crystal & symmetry & system & theory & remark & result & expt. \\
\hline
Bi$_4$PO$_4$Cl & C2/m & - & SevenNet-l3i5 (machine-learned potential) & without LO-TO splitting & highest-frequency Γ mode without LO–TO splitting 466 cm-1 & - \\
CuPt-ordered InAs$_{0.5}$Sb$_{0.5}$ & - & - & vdW-DF-C09 & doubtful: it includes the strain energy of another functional's geometry & formation energy -0.1 eV/atom & - \\
Cu$_3$AuOS & R3m & - & HSE06 & - & calculated maximum bandgap in the neighbourhood of the Fermi energy 2.459 eV; calculated E$_{LUMO}$ − E$_{HOMO}$ 2.459 eV & - \\
ordered PbTe$_{0.25}$S$_{0.75}$ & Pm-3m & - & PBE & - & maximum phonon frequency at Γ (simulation cell) 106.9 cm-1 & - \\
TiGeO$_4$ & Cmmm & (010)-oriented surface, 9.6-Å-thick slab & r²SCAN & - & ionization energy 7.8 eV & - \\
Si4GeC & Pm & Sb substituting for Si (site 7 of 8), 1 in 24 & GFN1-xTB (tight binding) & - & density of states within about 0.4 eV of the Fermi energy 0.250 states/eV per atom & - \\
HgBa$_2$CuO$_4$ (mercury barium copper oxide) & P4/mmm & neutral point defect Hg$_{i}$, supercell of 32 atoms & PBE & - & density of states within about 0.4 eV of the Fermi energy 0.095 states/eV per atom & - \\
ordered Nb$_{0.5}$Ta$_{0.5}$Mo & Fm-3m & (110)-oriented surface, 4.5-Å-thick slab & LDA & - & density of states within about 0.2 eV of the Fermi energy 1.416 states/eV per atom & - \\
MoSeTe & R3m & - & PBE+D3(BJ) & - & formation energy -0.5 eV/atom & - \\
ZrHf$_3$S$_7$Se & P1 & point defect Y$_{Hf}$ (site 2 of 3), substituted fraction x = 1/6 & LDA & doubtful: it includes the strain energy of another functional's geometry & substitution energy 0.4 eV & - \\
6H-SiC & P63mc & P substituting for Si (site 1 of 3), 1 in 24 & PBEsol & doubtful & M$_{tot}$ per cell 0.246 μB; max. atomic spin moment m$_s$ 0.013 μB & - \\
NbAlAs$_2$Br$_2$ & Pm & - & WC & - & calculated bandgap 0.2 eV & - \\
Sb4Se3Te3 & Cm & sheet, 1 layer & LDA & - & cleavage energy 0.3 J/m2 & - \\
TiMoCo & Ima2 & (010) surface, 8.8 Å film & PET-OMAD-S (machine-learned potential) & - & surface energy per unit area 2.7 J/m2 & - \\
ordered CdS$_{0.5}$Te$_{0.5}$ & P-4m2 & point defect P$_{Te}$, substituted fraction x = 1/8 & PBE+D3(BJ) & - & calculated maximum bandgap in the neighbourhood of the Fermi energy 0.588 eV; calculated E$_{LUMO}$ − E$_{HOMO}$ 0.000 eV & - \\
YScN2 & C2/m & - & PET-MAD-S 1.6 (machine-learned potential) & - & mean atomic volume 13 Å³ per atom & - \\
Ge3Si3N8 & Imm2 & neutral Si-on-Ge antisite (4-fold site), 28-atom cell, from the pure elements & MACE-MPA-0 (machine-learned potential) & - & formation enthalpy -2.0 eV & - \\
ordered Mg$_{0.5}$Zn$_{0.5}$O & P4/mmm & - & HSE06 & - & calculated minimum vertical band gap 4.327 eV & Mg0.5Zn0.5O (alloy, P63mc): band gap = 4.5 eV (film) \\
InAlO$_3$ (indium aluminum oxide) & P6$_3$/mmc & - & PBE0@PBE & - & calculated minimum vertical band gap 5.063 eV & - \\
Sn$_3$GeS$_5$Se$_3$ & - & 2D sheet & revPBE & doubtful & ionization energy 6.0 eV & - \\
GaAlPSb & R3m & Ge substituting for P, 1 in 7 & PBEsol & - & substitution energy 0.8 eV & - \\
intermetallic AuCuSn$_2$ & P-3m1 & - & PBEsol & - & stiffness matrix element C13 63.66 GPa; stiffness matrix element C33 175.5 GPa; stiffness matrix element C44 43.57 GPa & - \\
InP & P4/nmm & - & PBEsol & - & unit-cell parameter a 4.496 Å; unit-cell edge length c 4.196 Å; calculated density 5.708 g/cm3; average nearest-neighbor distance 2.673 Å; average bond length from P to its 4 closest atoms 2.673 Å & InP (F-43m): density = 4.79 g/cm³ (300 K) \\
SnRb$_2$ClI$_5$ & I4mm & - & PBEsol & - & maximum phonon frequency at Γ (simulation cell) 264.3 cm-1 & - \\
Ga$_2$In$_2$PAs$_3$ & R3m & point defect Ge$_{As}$ (next to 1 Ga and 3 In), 16.7% Ge doping & HSE06 & - & calculated E$_{LUMO}$ − E$_{HOMO}$ 0.000 eV & - \\
CrCoS$_2$Br$_2$ & Pmm2 & 2D sheet, 1-layer slab & rVV10 & - & cleavage energy 0.3 J/m2 & - \\
intermetallic AuInSn & I4mm & (110)-oriented surface, 7.0-Å-thick slab & PBE & - & density of states within about 0.2 eV of the Fermi energy 0.440 states/eV per atom & - \\
wurtzite aluminum antimonide & - & (11-20)-oriented surface, 10.9-Å-thick slab & MS2 & - & electron affinity χ 3.9 eV & AlSb (zincblende, F-43m): electron affinity = 3.65 eV \\
rutile VO2 & P42/mnm & (100) surface, 9.1 Å film & PBE & - & net magnetization 0.3 Bohr magnetons per atom & - \\
CsCl-type FeV & - & - & r²SCAN+rVV10 & doubtful & net magnetization 0.4 Bohr magnetons per atom & saturation moment per atom = 0.41 μB (saturation magnetisation) \\
AlCu & R-3m & (10-11) surface, 9.6 Å film & EAM (force field) & - & surface energy per unit area 1.4 J/m2 & - \\
MnP-type palladium monosilicide & Pnma & (100)-oriented surface, 13.9-Å-thick slab & PBE & doubtful: it includes the strain energy of another functional's geometry & surface energy per unit area 1.5 J/m2 & - \\